Zr5N2 (C2/c, #15)
functional: DFT (PBEsol)
shear modulus: 75 GPa
Young's modulus: 194 GPa

SrNd2Se4 (I-42d, #122)
functional: r²SCAN+rVV10
formation energy: -2.3 eV/atom

LuCrO4 (I41/a)
functional: r²SCAN+U
volume: 11 Å³/atom
lab value: LuCrO4 (I41/amd): volume 12.76 Å³/atom (diffraction)

LiGeTe2(1 0 0) slab (P-1, #2)
functional: r²SCAN+rVV10
surface energy: 0.2 J/m2

ZrTaC2 (R-3m, #166)
functional: r²SCAN+rVV10
shear modulus: 212 GPa
Young's modulus: 511 GPa

Zr3N (Cmcm, #63)
functional: r2SCAN meta-GGA
formation energy: -0.9 eV/atom

Sr8PtSi2O14 (C2, #5)
functional: HSE06 with spin-orbit coupling where it matters, over all directions
electron effective mass: 3.11 m_e

BaInP (Pnma, #62)
functional: r²SCAN+rVV10
magnetic moment: 0.0 μB/atom

β-ZnP2(2 1 0) slab (P2_1/c, #14)
functional: r2SCAN meta-GGA
surface energy: 0.7 J/m2

Ruddlesden-Popper Ba2PbO4 (I4/mmm, #139)
functional: HSE06 hybrid DFT
calculated least direct gap: 3.17 eV

BiCuTe2 (P3m1, #156)
functional: r²SCAN+rVV10
formation energy: -0.1 eV/atom
lab value: BiCuTe2 (phase not stated): formation enthalpy -61.3 kJ/mol (298 K, EMF)

KNa3Al4Se6 (C2/m, #12)
functional: r²SCAN+rVV10
density: 3.31 g/cm³
energy above competing phases: 14 meV/atom
cohesive energy: 3.67 eV/atom

calcite-type FeBO3 (R-3c), (10-14) surface
functional: r²SCAN+U
surface energy: 0.9 J/m2

AlMo2O6 (P4_2/mnm, #136)
functional: HSE06 hybrid DFT
calculated least direct gap: 1.10 eV
density: 5.76 g/cm³

Nb4GaC2 (P63/mmc)
functional: r2SCAN meta-GGA
mean surface energy of the equilibrium shape: 2.55 J/m²
share of the equilibrium shape on its main form of face: 32 %
flatness of the equilibrium shape: 1
elongation of the equilibrium shape: 1.09
sphericity of the equilibrium shape: 0.94
formation energy of a 5 nm particle: -0.317 eV per atom

Zn2SeS(1 1 2) slab (P-4m2, #115)
functional: the study of adsorption in HSE06 (starting from r²SCAN's structures)
adsorption energy of H by HSE06: 1.65 eV

Ti5Zn2Al (I4/mmm, #139)
functional: r2SCAN meta-GGA
formation energy: -0.3 eV/atom

Sc5SbTe5 (C2/m, #12), interstitial bromine (Br_i)
functional: r²SCAN+rVV10
binding energy of one added Br atom: -0.14 eV
volume that one added Br atom takes up: 20.6 Å³
change of the cell's net moment with one Br atom added: 0.00 μB

wurtzite AlN, aluminum-site vanadium
functional: the study of a defect (r²SCAN, against HSE06's band edges)
defect's formation energy in mid-gap, under the growth that favours it: 1.65 eV

Ba3PdAs2 (Pnma), temperature: 300
functional: Boltzmann equation in PET-MAD, on a structure that the potential relaxed and DFT didn't
mean lattice thermal conductivity at 300 K by the Boltzmann equation in a learned potential: 0.59 W/(m K)
lattice thermal conductivity in its best direction at 300 K by the Boltzmann equation in a learned potential: 0.69 W/(m K)
lattice thermal conductivity in its worst direction at 300 K by the Boltzmann equation in a learned potential: 0.53 W/(m K)
ratio of the best direction's lattice thermal conductivity to the worst's at 300 K by the Boltzmann equation in a learned potential: 1.29
mean lattice thermal conductivity with one isotope of each element at 300 K by the Boltzmann equation in a learned potential: 0.59 W/(m K)
mean width of the phonons, as a share of their frequency, at 300 K by the Boltzmann equation in a learned potential: 7.73 %

Tl2Zr3Se6 (C2/m, #12)
functional: r2SCAN meta-GGA
magnetic moment: 0.0 μB/atom

CoGa2S4 (I-4, #82)
functional: r²SCAN+rVV10
formation energy: -0.7 eV/atom

ZrTiN2(10-14) slab (R-3m, #166)
functional: the study of adsorption in the RPA (on RPBE's orbitals and structures)
energy of CO on one atom less that at its best other site, in the RPA: -0.09 eV

ZnIn4P4S (R3m, #160)
functional: DD-r²SCANH with spin-orbit coupling
excess of the least direct gap over the band gap by DD-r2SCANH: 0.00 eV